First-principles data

Compound  Space group  Case  Method  Remark  Result  observed
Li3O3PS  Cm  -  DFT-PBEsol  -  E_f -2.03 eV atom⁻¹  -
Pd3Ta  -  (10-10)-cut slab, about 14 Å thick ({10-10} on the underlying hexagonal axes), with Pt for the outermost Pd  DFT-PBEsol  -  average nearest-neighbor distance 2.680 Å; height difference Δz between the highest and lowest atoms 12.53 Å; minimum distance d_min from a substitution site to any atom in the rest of the slab 2.591 Å  -
ZrTi2Co2Si3  Cmcm  -  DFT-HSE06  -  mean atomic volume 13.9 Å³ per atom  -
Ca2AsI  R-3m  (11-20) surface, 6.5 Å film  HISS+SOC  -  computed energy band gap 1.44 eV  -
L10 FeNi  -  (110) facet, 10.5 Å film  DFT (LDA)  doubtful  spin polarization around the Fermi energy -52.55 %  -
Al4Ga2P3Sb3  P-4m2  neutral P-on-Al antisite (P_Al) (site 1 of 2), 24-atom cell, from the pure elements  DFT-PBEsol  -  defect formation energy 1.96 eV  -
C2PSiZr4  P-6m2  (11-20) facet, 6.7 Å film  HSE12  doubtful: it includes the strain energy of another functional's geometry  surface energy γ 2.12 J/m2  -
ordered NbWS0.5Te3.5  P3m1  -  OFR2  -  density of states within about 0.4 eV of the Fermi energy 0.493 states/eV per atom  -
Cs2CeCl6 (dicesium cerium hexachloride)  Fm-3m  (111) facet, 12.2 Å film  r2SCAN+D4  -  ionization energy 7.32 eV  -
BaPb3  R-3m  (0001) facet, 5.7 Å film  DFT-HSE06  -  computed energy band gap 0.00 eV  bulk BaPb3 (R-3m): band gap = 0 eV (a metal, no gap)
CuAgGa2Se4  I-4  -  TM  -  computed energy band gap 0.45 eV  -
MnBiS2Br  C2/m  (100) surface, 18.7 Å film  r2SCAN+rVV10  not the ground state  magnetization M 1.00 μB/atom  -
Ca3Ga4Mg2  C2/m  -  DFT-PBEsol  -  cell parameter a 11.36 Å; cell length b 4.497 Å; cell parameter along the c axis 8.801 Å  -
H5K2N  Cm  -  DFT-r2SCAN  -  E_f -0.29 eV atom⁻¹  -
AgCdAlTe3  Cm  (010) surface, 8.9 Å film  DFT-HSE06  -  computed smallest valence-to-conduction band gap at the same k-point 2.392 eV  -
RuSiZr  Cc  neutral Ru-on-Si antisite (Ru_Si) (next to 6 Ru and 3 Zr), 36-atom cell, from the pure elements  PET-OMat-S (machine-learned potential)  doubtful  defect formation energy 2.26 eV  -
As3Ca2Cu4Ge  C222  Sb on the As site (Sb_As) (4-fold site), 1 in 9  PET-OMat-S (machine-learned potential)  -  substitution energy 0.38 eV  -
I6Mg2V  P-31m  2D form, 1 layer  DFT-r2SCAN  -  CBM depth below vacuum 3.03 eV  -
Cd2HgSSe2  Cmc2_1  (010) facet, 11.0 Å film  DFT-HSE06  -  computed energy band gap 1.75 eV  -
GaMgPd2Sr  I-4m2  (100) facet, 6.3 Å film  DFT-r2SCAN  -  density of states within about 0.2 eV of the Fermi energy 0.486 states/eV per atom  -
Au3CoNi2Sn6  C2/m  -  DFT-r2SCAN  -  cell parameter a 12.75 Å; cell length b 4.121 Å; cell parameter along the c axis 8.887 Å; theoretical density 10.53 g/cm3; average nearest-neighbor distance 2.616 Å; lattice angle β of the conventional cell 92.25 °  -
CuInSn2  P4/mmm  (110) surface, 4.5 Å film  DFT-r2SCAN  -  computed energy band gap 0.00 eV  -
LaAg3In2  P63/mmc  (10-10) surface, 12.4 Å film  vdW-DF3-opt1  -  computed energy band gap 0.00 eV  -
CoGa2  Cmcm  (010) facet, 12.6 Å film  DFT-HSE06  -  computed energy band gap 0.00 eV  -
FrH5Rb4  Immm  -  DFT-r2SCAN  -  electron effective mass m* 0.56 m_e  -
D019 InTi3  -  Na on the Ti site (Na_Ti), 8.33% Na  DFT-r2SCAN  -  density of states within about 0.4 eV of the Fermi energy 1.157 states/eV per atom  -
YRhAu2  I4/mmm  -  DFT-r2SCAN  -  computed energy band gap 0.00 eV  -
Co4FeNi2  R3m  -  DFT-PBEsol  -  cell parameter a 2.453 Å; cell parameter along the c axis 42.34 Å; theoretical density 9.237 g/cm3; average nearest-neighbor distance 2.447 Å; smallest interatomic separation 2.431 Å  -
Ag4Au5Ge  P4/mmm  (110) facet, 8.2 Å film  r2SCAN+rVV10  doubtful: it includes the strain energy of another functional's geometry  surface energy γ 1.25 J/m2  -
Cs3K2RbS6  Imm2  -  DFT-HSE06  doubtful: it includes the strain energy of another functional's geometry  mixing enthalpy with respect to Imm2 CsRbS2 and Imm2 CsKS2 -0.027 meV atom⁻¹  -
RhPt2Pd8  C2/m  (001) surface, 11.8 Å film  PET-MAD-S 1.6 (machine-learned potential)  -  surface energy γ 2.08 J/m2  -
V2O5 (vanadia)  P2_1/c  -  HSE06+D3(BJ)  doubtful  directionally averaged hole effective mass (harmonic mean) 2.197 m_e  -